Calculated properties

According to PBE0@PBE, HfZrO4 [P21] (-3.6% biaxial strain in the (001) plane, other dimensions held) has a calculated energy band gap of 6.56 eV. At the SCAN level, ScGe2SbTe5 [P3m1] shows a calculated energy band gap of 0.37 eV. At the HSE06@PBE level, BaAl2ZrO6 [I-42m] shows a calculated energy band gap of 4.75 eV. At the LAK level, InGaN2 [R-3m] shows a calculated energy band gap of 1.25 eV. Experiment gives In0.5Ga0.5N (alloy, wurtzite, P63mc) a band gap of 1.75 eV (film, 295 K, optical absorption). According to GW (G₀W₀@PBE), SnSi3O8 [C2] has a calculated energy band gap of 6.62 eV. At the PBE0 level, GeSi5 [P3m1] shows a calculated energy band gap of 1.77 eV. According to HSE06+D3(BJ), tetragonal GeO2 (+0.75% uniaxial strain along [110]) has a calculated energy band gap of 3.02 eV. When unstrained GeO2 (rutile, P42/mnm) is measured, the band gap is 4.6 eV (single crystal, spectroscopic ellipsometry). According to HSE06@PBE, Na2TaNbSe6 [R3] has a calculated energy band gap of 1.53 eV. At the r2SCAN0 level, SnSiO4 [I41md] (on the lattice of GeSiO4) shows a calculated energy band gap of 7.69 eV. At the WC level, ZrTi3O8 [Immm] shows a calculated energy band gap of 1.95 eV. At the r2SCANh level, HfSn3S5Se3 [Pm] (remark: doubtful: the step to a band edge, which was taken from another method's bands, may not hold here) shows a calculated energy band gap of 0.54 eV. At the DFT (PBE) level, MnOsPtGa [R3m] (+3% uniaxial strain along [0001]) shows a calculated energy band gap of 0.00 eV.